compound	space group	method	bulk elastic modulus [GPa]	measured
B2 C1 Ni2 Sr1	I4/mmm, No. 139	DFT-r2SCAN	151	-
ScZr5GeN2Te	Pmmn	DFT-PBEsol	151	-
Cd1 Ge1 In2 P4	Pmn2_1, No. 31	r²SCAN+rVV10	73	-
Hf1 O4 Sn1	P2/c, No. 13	DFT-r2SCAN	198	-
Al2 Ca1 La1 Si2	P-6m2, No. 187	DFT-r2SCAN	67	-
Bi1 Ge2 Ir3 Ta1 Ti1 V1	Cm, No. 8	DFT-r2SCAN	182	-
Ba2AlTaO6	Fm-3m	r²SCAN+rVV10	183	-
Ag2 Cd1 O4	Fd-3m, No. 227	DFT-r2SCAN	128	-
CsCuHfSe3	P21/m	r²SCAN+rVV10	37	-
CaMnGeO4	Pnma	r²SCAN+U	107	-
Cu1 O4 Re1	P2/c, No. 13	r²SCAN+U+rVV10	104	Cu1 O4 Re1 (I41cd): bulk modulus 26 GPa (295 K, synchrotron X-ray diffraction in a diamond anvil cell with helium)
Y6Zr21C26	Fm-3m	DFT-r2SCAN	196	-
Pt1 Te5	P2/m, No. 10	r²SCAN+rVV10	41	-
N32 Si21 Sr7	Pm, No. 6	DFT-r2SCAN	168	-
Al2 O5 Si1	C2/m, No. 12	DFT-r2SCAN	178	Al2 O5 Si1 (sillimanite, Pnma): bulk modulus 171 GPa (300 K)
Mo2 Se6 W1	Cmcm, No. 63	DFT-r2SCAN	36	-
Ge2 K1 Li1 S6 Y2	P2_1/m, No. 11	r²SCAN+rVV10	33	-
In3 Se1 Te2	I4/mmm, No. 139	r²SCAN+rVV10	51	-
Pd4Te	P-421c	DFT (LDA)	174	-
LaB2C	Pbam	DFT-r2SCAN	158	-
Co8 Ir2 Mn5 Si5	I4/m, No. 87	DFT-r2SCAN	241	-
Cd1 Cl2 H4 I2 O1	C2/m, No. 12	r²SCAN+rVV10	12	-
K3 Na1 Se1 Sn2	Fd-3m, No. 227	r²SCAN+rVV10	15	-
CaMnSi	P4/nmm	DFT-r2SCAN	58	-
As2 Li1 Na1 Zn2	I-42d, No. 122	DFT-r2SCAN	54	-
Li2 O6 Pb1 Te1	C2, No. 5	r²SCAN+rVV10	82	-
H1 Rb3 Te1	Pm-3m, No. 221	r²SCAN+rVV10	16	-
Ge2 Pd6 Te1	P-62m, No. 189	r²SCAN+rVV10	150	-
CdBe3Se4	I-42m	r²SCAN+rVV10	73	-
BiSb3O6	P-1	DFT-r2SCAN	27	-
Ni1 Sb6 Ti6	P-62m, No. 189	DFT-r2SCAN	105	-
Li3 Nb1 O4	C2/m, No. 12	DFT-r2SCAN	96	-